DFT results

According to HSE06 hybrid DFT, β-tungsten trioxide [Pbcn] (-2% biaxial strain in the (001) plane) has a cell volume per atom of 13.6 Å³ per atom. In experiments on unstrained WO3 (P21/c), the volume is 13.22 Å³/atom (diffraction).